DFT results

| Compound | Space group | System | Theory | Volume [Å³/atom] | expt. |
|---|---|---|---|---|---|
| Er2PdAl3 | P63/mmc | - | r2SCAN | 19 | - |
| ordered In0.875Al0.125As | F-43m, No. 216 | - | r2SCAN+rVV10 | 27 | - |
| kanonaite (MnAlSiO5) | - | - | r2SCAN+U | 12 | - |
| Ca2MnPd7P3 | I-4m2, No. 119 | - | r2SCAN | 17 | - |
| Sr23PdNb4O32 | Cm | - | r2SCAN | 17 | - |
| SrCaLaBiO6 | Pc, No. 7 | - | r2SCAN+rVV10 | 15 | - |
| CuC3N7H4 | P-1 | - | r2SCAN+rVV10 | 11 | volume = 11.46 Å³/atom (173 K, diffraction) |
| In2AlP3 | Imm2, No. 44 | - | r2SCAN+rVV10 | 24 | - |
| KMo(AsO4)2 | C2/m, No. 12 | - | r2SCAN+U | 15 | - |
| SrLa17Sc6O36 | P1 | - | HSE06 | 16 | - |
| BaRu2Ge2 | I4/mmm, No. 139 | - | r2SCAN | 21 | - |
| KCaFe4P4 | P4/mmm, No. 123 | - | r2SCAN | 17 | - |
| Ba2SrTeO6 | Fm-3m, No. 225 | - | r2SCAN | 16 | - |
| Mn4Co5Ga | R-3m | - | r2SCAN | 12 | - |
| La2OS2 | P21/c | - | HSE06 | 23 | - |
| La36W5SbO72 | P-1, No. 2 | - | PBEsol | 16 | - |
| Zr2GeTe | P63/mmc, No. 194 | - | r2SCAN+rVV10 | 23 | - |
| V2TcRu | Fm-3m, No. 225 | - | r2SCAN | 13 | - |
| La2Ni2Bi | Cmmm | - | r2SCAN | 24 | - |
| FeVO4-II | - | - | r2SCAN+U | 12 | volume = 11.86 Å³/atom (diffraction) |
| RuRh36Sn23 | R3, No. 146 | no spin | r2SCAN | 18 | - |
| triclinic Mg2V2O7 | - | - | r2SCAN | 11 | volume = 12.13 Å³/atom (diffraction) |
| Zr6RuBi2 | P-62m | - | r2SCAN | 23 | - |
| Rb2Zn2Mo3O12 | P21/c, No. 14 | - | r2SCAN+U | 17 | - |
| Sr3GaN3 | P63/m, No. 176 | - | HSE06 | 19 | volume = 19.25 Å³/atom (235 K, diffraction) |
| Mg2Pt | I4/mcm, No. 140 | - | r2SCAN | 19 | - |
| Sr2SiO4 | Pnma | - | r2SCAN | 16 | - |
| ZnAl3 | Pm-3m, No. 221 | - | r2SCAN | 16 | - |
| CaRhBi | Pnma, No. 62 | - | r2SCAN+rVV10 | 23 | - |
| Ti2Pd2Pt | Cmcm, No. 63 | - | r2SCAN+rVV10 | 15 | - |
| Cu16MgHg7Ge8S32 | Cm, No. 8 | - | r2SCANh | 20 | - |
| Y6F | R-3 | no spin | r2SCAN | 29 | - |